At the r²SCAN level, CuLa2Zn2 (C2/m, #12) shows a reflectance (450 nm) of 60 %, a reflectance (550 nm) of 64 %, a reflectance (633 nm) of 63 % and a reflectance (650 nm) of 63 %.
According to r²SCAN, WMnNi6 (P4/mmm) has a largest spin moment within a sphere of 3.81 μB.
According to r²SCAN, Cu5GeNi6 (Immm, #71) has a reflectance (450 nm) of 54 %, a reflectance (550 nm) of 61 %, a reflectance (633 nm) of 64 % and a reflectance (650 nm) of 65 %.
At the r2SCAN+rVV10 level, O9S2W (P2_1/c, #14) shows a mean Bader charge (W) of 3.04 e, a mean Bader charge (S) of 4.03 e and a mean Bader charge (O) of -1.23 e.
At the r²SCAN level, CdK2O10Se2 (P-1, #2) shows an energy above hull of 17 meV/atom, a cohesive energy of 3.52 eV/atom and a density of 3.49 g/cm³.
At the r²SCAN level, Sr3ZnGa2 (Cmmm) shows a width of hyperbolic range of 0.00 eV and a mean interband ε2 from 800 to 2500 nm of 23.
At the r²SCAN level, FeMnZn (I4mm, #107) shows an interband ε2 (3 eV) of 11 and an interband ε2 (5 eV) of 6.4.
At the r²SCAN level, Pd9ZnZr2 (P4/mmm, #123) shows a nearest neighbours (Pd–Pd) of 2.76 Å, a nearest neighbours (Pd–Zn) of 2.76 Å and a nearest neighbours (Zr–Pd) of 2.76 Å.
In experiments on Ag2CdGeS4 (Pna21), the band gap is 2.32 eV (UV/vis/NIR diffuse reflectance). At the HSE level, wurtz-stannite Ag2CdGeS4 shows a calculated band gap of 1.76 eV.
At the r²SCAN level, Cu2NiSiS4 (Fmm2) shows a quadrupole coupling size (Ni) of 25.3 MHz, a highest NQR line (Ni) of 14.4 MHz, a field gradient Vzz (Si) of 0.35 ×10²¹ V/m² and a field gradient's asymmetry (Si) of 0.95.
According to r²SCAN, IrLaPRhSn (P4/nmm, #129) has a states at the Fermi level per eV per atom of its element (La 5d) of 0.46, a states at the Fermi level per eV per atom of its element (La 4f) of 0.066, a states at the Fermi level per eV per atom of its element (Rh 4d) of 0.37, a states at the Fermi level per eV per atom of its element (Ir 5d) of 0.29, a states at the Fermi level per eV per atom of its element (Sn 5s) of 0.050 and a states at the Fermi level per eV per atom of its element (Sn 5p) of 0.28.
According to r²SCAN, Ge4Ni3PtY2 (P-4m2, #115) has a resistivity times mean free path along worst axis of 19.1 ×10⁻¹⁶ Ω m² and a spin polarisation of current of 15 %.
According to r²SCAN, F7IRb2 (C2/c, #15) has a mean electron mass of 6.60 electron masses.
At the r²SCAN level, Ca2LuO6Ru (C2/m, #12) shows a calculated band gap of 1.10 eV.
According to r²SCAN, B3GaNi10 (Fm-3m, #225) has an electrons per atom (filled shells, B 2p) of 2.8 and a band centre from the Fermi level (filled shells, B 2p) of -4.61 eV.
According to r²SCAN, Ag4Al3Zn2 (C2/m, #12) has a nearest neighbours (Ag–Al) of 2.60 Å and a nearest neighbours (Ag–Zn) of 2.76 Å.